ZrTiSi4 in #12, +1% biaxial strain parallel to (010), zero out-of-plane strain by PET-MAD-S 1.6 (machine-learned potential) => energy relative to the unstrained cell 2.685 meV/atom, mean in-plane stress, positive in tension 2.708 GPa
awaruite (Ni3Fe) by DFT (PBE) => bulk modulus 199 GPa
Sn4S5Se3 in P3m1, +0.8% biaxial strain in the (0001) plane by PBE+D3(BJ) => energy relative to the unstrained cell 1.201 meV/atom, mean in-plane stress, positive in tension 1.042 GPa
SnSi2CGe2 in P3m1, at 5 GPa by DFT (PBEsol) => volume 18.4 Å³/atom
YBaCuCrO5 in #99 by DFT (PBE) => net magnetic moment 0.31 μB/atom
zabuyelite (Li2CO3), +2.4% isotropic strain within the (001) plane by DFT (PBEsol) => volume 9.8 Å³/atom; vs expt.: unstrained Li2CO3 (C2/c): volume 9.88 Å³/atom (diffraction)
Tl2ClI in #123 by DFT (r2SCAN) => mean electron effective mass 0.39 m_e
CoHgPb4 in I422 by SevenNet-0 (machine-learned potential) => elastic constant C44 3.33 GPa, Poisson's ratio (Hill average) 0.442, longitudinal speed of sound in a polycrystal 2.214 km/s, transverse speed of sound in a polycrystal 0.715 km/s, elastic Debye temperature 81.89 K
L10 AuAg in #123, -1.5% uniaxial strain parallel to [100] by EAM (force field) => volume 16.7 Å³/atom
Heusler MnFe2Si by PET-OMat-S (machine-learned potential) => volume 10.9 Å³/atom; vs expt.: volume 10.92 Å³/atom (diffraction)
Ti6AlSiC4 in #187, +3% biaxial strain parallel to (0001), zero out-of-plane strain by DFT (PBE) (remark: doubtful) => energy relative to the unstrained cell 28.20 meV/atom
Ca2Mg2HfScGe4 in #38, +0.8% isotropic strain within the (001) plane by DFT (PBEsol) => lattice constant a 4.129 Å, lattice constant b 10.33 Å, lattice constant c 9.758 Å, density 5.128 g/cm³, mean distance to the nearest neighbour 2.721 Å, shortest distance from Ge to its first shell of neighbours 2.458 Å
1T-TaSe2 by PBE+D3(BJ) => bulk modulus 49 GPa; vs expt.: TaSe2 (phase not stated): bulk modulus 44 GPa
IrSb3 in #204 by DFT (PBEsol) => shear modulus (Hill average) 64.15 GPa, Young's modulus (Hill average) 161.0 GPa, elastic constant C11 215.1 GPa, elastic constant C12 56.62 GPa, elastic constant C44 55.67 GPa
MnP-type NiGe, shear strain of +4.5% between the [100] and [010] directions by DFT (PBEsol) => calculated band gap 0.00 eV
W2SeTe3 in #156 by PBE+D3(BJ) => density 9.945 g/cm³, mean distance to the nearest neighbour 2.665 Å, lattice constant a 3.442 Å, lattice constant c 13.50 Å, mean distance from the W site to its 6 nearest neighbours 2.679 Å